Simulation summary

crystal & space group & system & method & remark & result & experiment \\
\hline
HfNbN2 & P-6m2 & (11-20) surface, 7.6 Å film & PBE & - & mean distance to the nearest neighbour 2.126 Å; distance between the film's outermost nuclei 6.071 Å; shortest distance between two atoms 2.024 Å & - \\
NiSi (nickel monosilicide) & Pmmn & Va_Si⁰, 32-site supercell, μ_Ni at the Ni-rich limit & optB88-vdW & doubtful: it includes the strain energy of another functional's geometry & formation energy 0.0 eV & - \\
otavite (CdCO3) & R-3c & - & r²SCAN & - & calculated band gap 3.5 eV & - \\
wurtzite CdTe & P63mc & (11-20) surface, 9.2 Å film & PBE+D3(BJ) & - & electron affinity 3.7 eV & CdTe (F-43m): electron affinity = 4.28 eV \\
WHfLi₂O₆ & R3 & substitutional vanadium on the Hf site, 1 of 4 replaced & PBE & - & largest spin moment on one atom 0.847 μB & - \\
PtZrSe₃Te & P3m1 & Zrᵢ⁰, pure-element reservoirs, 24-atom supercell & r2SCAN+rVV10 & doubtful: it includes the strain energy of another functional's geometry & formation energy -1.5 eV & - \\
PtBiSb & R3 & - & r²SCAN & - & lattice constant a 9.382 Å; lattice constant c 11.52 Å & - \\
Ti3CN2 & C2/m & Hf substituting for Ti (site 1 of 2), 1 in 15 & vdW-DF-C09 & doubtful: it includes the strain energy of another functional's geometry & substitution energy 0.3 eV & - \\
B1 carborundum & - & - & GFN1-xTB (tight binding) & - & bulk modulus 239 GPa & SiC (phase not stated): bulk modulus = 224 GPa \\
3C-barium ruthenium trioxide & - & - & HSE06 & - & calculated band gap 0.0 eV & - \\
CuCr4FeS8 & F-43m & P substituting for S (next to 3 Cr and 1 Cu), 6.25% P & PBEsol & not the ground state & density of states within about 0.4 eV of the Fermi level 0.561 states/eV per atom; spin polarisation near the Fermi level -1.42 %; net spin moment of the cell 27.28 μB; largest spin moment on one atom 2.783 μB & - \\
GeSi5 & P3m1 & - & GFN1-xTB (tight binding) & - & calculated widest gap near the Fermi level 0.399 eV; calculated gap between filled and empty levels 0.399 eV & - \\